Within r²SCAN, L12 LaPd3 is found to have a theoretical density of 10.26 g/cm³, an energy above the convex hull of competing phases of -59 meV/atom, an atomisation energy per atom of 4.88 eV/atom and a density of states at the Fermi level of 0.23 per eV per atom.

Within r²SCAN, Cu2Ni3Se8 (space group R-3m, rhombohedral) is found to have a formation energy from the elements of -0.18 eV/atom.

Within isotropic Eliashberg theory in r²SCAN, ScZrN2 (space group P4/mmm, tetragonal) (spin-orbit: if heavy) is found to have an isotropic Migdal–Eliashberg critical temperature of 1.0 K.

the ThRhCd2 (010) surface (space group Cmcm, orthorhombic) was studied in r²SCAN, where its E_surf equals 1.23 J/m².

Within the bands' velocities (r²SCAN, with PBEsol's spin-orbit correction), NaIrO3 (space group Cmcm, orthorhombic) is found to have an unscreened plasma frequency ωp from the r²SCAN functional of 2.30 eV.

MgMoTeO6 (space group P21212) was studied in HSE, where its computed VBM–CBM gap equals 4.18 eV.

Within r²SCAN+U, Sr2Mn2O5 (space group Pbam, orthorhombic) is found to have a theoretical density of 5.35 g/cm³ and an energy above the convex hull of competing phases of -20 meV/atom.

Tl3S2 (space group Pm) was studied in HSE, where its computed VBM–CBM gap equals 0.50 eV.

Within r²SCAN, ZnGa2GeN4 (space group I-42m) (remark: without LO-TO splitting) is found to have a highest phonon wavenumber at q = 0 (without LO–TO splitting) of 734 cm-1.

Within r²SCAN, CsCl-type YIr is found to have a TD-DFT reflectivity R at λ = 58.4 nm of 3.5 %, a TD-DFT reflectivity R at λ = 30.4 nm of 2.71 %, a TDDFT absorption depth at 58.4 nm of 12.3 nm and a TDDFT absorption depth at 30.4 nm of 15.5 nm.

MgTe3O8 (space group P42/m, tetragonal) was studied in r²SCAN+rVV10, where its net spin moment equals 0.00 μB/atom.

Within r²SCAN+rVV10, ZnMnGa4Se8 (space group P-4, tetragonal) is found to have a net spin moment of 0.00 μB/atom.

aluminium antimonide was studied in r²SCAN+rVV10, where its V/N equals 29.2 A^3/atom. Experimentally, it has a volume of 28.86 Å³/atom (diffraction).

CsAlS2 (space group C2/c, monoclinic) was studied in r²SCAN+rVV10, where its G-modulus equals 9 GPa and its E-modulus equals 24 GPa.

Ba3AlP3 (space group Cmce, orthorhombic) was studied in r²SCAN+rVV10, where its computed VBM–CBM gap equals 0.91 eV.

Within r²SCAN, CdGaON (space group Pca21, orthorhombic) is found to have a κL along a at 300 K (BTE, r2SCAN) of 13.14 W/m-K, a lattice thermal conductivity along the b axis at 300 K (BTE, r2SCAN) of 12.23 W/m-K, a c-axis phonon thermal conductivity κph at T = 300 K (Boltzmann transport equation, r²SCAN meta-GGA) of 16.88 W/m-K, a phonon mean free path at which the normalized cumulative κL reaches 0.5 (BTE with r2SCAN, T = 300 K) of 124.5 nm, a κL (avg., isotopically pure, 300 K, r2SCAN-BTE) of 14.68 W/m-K and a four-phonon contribution to the total scattering rate of heat-carrying phonons at 300 K (BTE, r2SCAN) of 6.9 %.